Simulation summary

| compound | space group | case | theory | remark | result | observed |
|---|---|---|---|---|---|---|
| trigonal NbPt₃S₈ | P3̄m1 | ε_biax = +3.6% in the (0001) plane | GFN1-xTB (tight binding) | doubtful: it relaxed to a cell whose proportions differ from the given one's by over 8% | volume 16.9 Å³ per atom | - |
| tetragonal BaCaCo₂Si₂ | P4mm | - | OFR2 | - | volume 21.9 Å³ per atom | - |
| monoclinic TiPd₂Ag₄ | C2/m | uniaxially strained by +1% along [010] | r2SCAN | - | longest distance from Pd to its first shell of neighbours 3.114 Å | - |
| orthorhombic SeO₂Cl₂ | Fdd2 | under an applied pressure of 8 GPa | HSE06+D3 | - | mean electron mass 0.59 electron masses | - |
| trigonal Mg₆Ir₂Ag | P3̄m1 | - | HSE06 | - | bulk modulus 85 GPa | - |
| tetragonal HfRu₅Si₄ | P4/mmm | - | MACE-MPA-0 (machine-learned potential) | - | elastic constant C44 71.07 GPa; Poisson's ratio (Hill average) 0.329; longitudinal speed of sound in a polycrystal 6.195 km/s; transverse speed of sound in a polycrystal 3.126 km/s; elastic Debye temperature 438.4 K | - |
| orpiment (As₂S₃) | - | ε_biax = -1% in the (010) plane | rev-vdW-DF2 | - | hole mass (harmonic mean over directions) 0.713 m_e; energy relative to the unstrained cell 1.331 meV/atom; mean in-plane stress, positive in tension -0.906 GPa | - |
| cubic CsSbN₂ | Fd3̄m | - | PBEsol+D3 | - | energy of formation 0.25 eV per atom | - |
| cubic NbRuCoGa | F4̄3m | in the NbRuCoAl lattice | HSE06 | - | density of states within about 0.2 eV of the Fermi level 0.243 states/eV per atom; spin polarisation near the Fermi level 99.91 %; largest spin moment on one atom 1.549 μB | - |
| In2NBi | P4/nmm | on the lattice of La2NBi | HSE06 | - | calculated band gap 0.00 eV | - |
| hexagonal NbMo₃Co₃ | P6̄m2 | - | AM05 | - | density of states within about 0.2 eV of the Fermi level 1.001 states/eV per atom | - |
| AlB6N7 | R3 | - | TASK | doubtful | hole mass (harmonic mean over directions) 3.024 m_e | - |
| rhombohedral Sn₃Ge₅ | R3m | - | WC | doubtful: it includes the strain energy of another functional's geometry | energy of formation 0.07 eV per atom | - |
| trigonal BaAl₂Si₂O₈ | P3̄ | - | rigid-ion Morse (force field) | - | volume 14.3 Å³ per atom | BaAl2Si2O8 (P21/c): volume = 14.31 Å³/atom (diffraction) |
| rhombohedral LiLaS₂ | R3̄m | - | WC | - | mean electron mass 0.51 electron masses | - |
| rhombohedral NiTiO₃ | R32 | ε_biax = -1.5% in the (0001) plane | HSE06 | not the ground state | net moment 0.40 μB per atom | unstrained NiTiO3 (R-3): saturation moment per atom = 0.446 μB (in a saturating field, 1.5 K, pulsed-field magnetisation) |